r²SCAN gives BeCN₂ (space group I4̄m2) a V/N of 9.5 Å3/atom.
r²SCAN predicts that ThCr2Si2-type As₂Ni₂Sm has a V/N of 16.3 Å3/atom.
r²SCAN predicts that MgS₃Sc₂ (space group C2/m) has a V/N of 17.7 Å3/atom.
r²SCAN predicts that FeSb₂Sc₆ (space group P6̄2m) has a V/N of 22.2 Å3/atom. Measurements on it find a volume of 21.81 Å³/atom (diffraction).
r²SCAN predicts that O₁₆SiZr₇ (space group Imm2) (no spin) has a V/N of 12.3 Å3/atom.
r²SCAN predicts that ErRh2B2C (space group I4/mmm) has a V/N of 12.1 Å3/atom.
GGA-PBEsol gives Co₃InSn₂ (space group P6/mmm) a V/N of 16.5 Å3/atom.
r²SCAN gives Ca₂InRh₃ (space group R3̄m) a V/N of 19.1 Å3/atom.
r2SCAN+rVV10 gives AgInTeSe (space group Cc) a V/N of 30.4 Å3/atom.
r²SCAN predicts that AlCdLa (space group C2/m) has a V/N of 25.7 Å3/atom.
r²SCAN gives Bi₄Ce₃Pt₃ (space group I4̄3d) a V/N of 25.7 Å3/atom.
r2SCAN+rVV10 predicts that Pb2PoTe (space group R-3m) has a V/N of 35.2 Å3/atom.
r2SCAN+rVV10 gives Ag₂BInSe₄ (space group P1) a V/N of 22.9 Å3/atom.
HSE06 predicts that pyrochlore calcium pyrotantalate has a V/N of 12.9 Å3/atom. In experiments on it, the volume is 12.67 Å³/atom (diffraction).
optB86b-vdW predicts that platinum digermanide (PtGe₂) (space group Pnnm) has a V/N of 17.9 Å3/atom. In experiments on it, the volume is 17.39 Å³/atom (diffraction).
r2SCAN+rVV10 predicts that HgGa4Sb4Te (space group Cm) has a V/N of 29.6 Å3/atom.
HSE06 gives yttrium vanadate (YVO₄) (space group I4₁/amd) a V/N of 13.2 Å3/atom. Experimentally, it has a volume of 13.28 Å³/atom (diffraction).
GGA-PBEsol predicts that AsSc₃Te₂ (space group C2/m) has a V/N of 22.9 Å3/atom.
r2SCAN+rVV10 predicts that La4Te3S (space group R-3m) has a V/N of 31.5 Å3/atom.
r²SCAN gives AlBCu₂Se₄ (space group I4̄) a V/N of 19.2 Å3/atom.
HSEsol gives orthorhombic indium(II) sulfide a V/N of 23.5 Å3/atom. In experiments on InS (Pnnm), the volume is 23.29 Å³/atom (diffraction).
r²SCAN predicts that HoIrSi₃ (space group I4mm) has a V/N of 16.9 Å3/atom.
HSE06+D3 gives AsGePZn (space group I2₁2₁2₁) a V/N of 20.6 Å3/atom.
r²SCAN predicts that potassium fluoroboratoberyllate (KBe₂(BO₃)F₂) (space group R3̄c) has a V/N of 11.6 Å3/atom. When KBe2(BO3)F2 (R-3c) is measured, the volume is 11.77 Å³/atom (298 K, diffraction).
r²SCAN predicts that AsOSbSr₄ (space group I4mm) has a V/N of 29.3 Å3/atom.
r2SCAN+rVV10 gives C-type scandium(III) oxide a V/N of 11.8 Å3/atom. In the lab, Sc2O3 (Ia-3) shows a volume of 11.96 Å³/atom (diffraction).
r2SCAN+rVV10 predicts that MgO₄Sc₂ (space group Fd3̄m) has a V/N of 11.9 Å3/atom.
r²SCAN predicts that Fe₃GaTa₂ (space group P6₃/mmc) has a V/N of 13.7 Å3/atom.
GGA-PBEsol predicts that TeY₂ (space group I4/mmm) has a V/N of 26.3 Å3/atom.
r²SCAN predicts that SeY₂ (space group R3̄m) has a V/N of 28.1 Å3/atom.
r²SCAN predicts that scandium tellurate (Sc₂TeO₆) (space group P2₁2₁2₁) has a V/N of 11.9 Å3/atom.
r²SCAN predicts that B2 RuSc has a V/N of 16.3 Å3/atom. Measurements on RuSc (Pm-3m) find a volume of 16.43 Å³/atom (diffraction).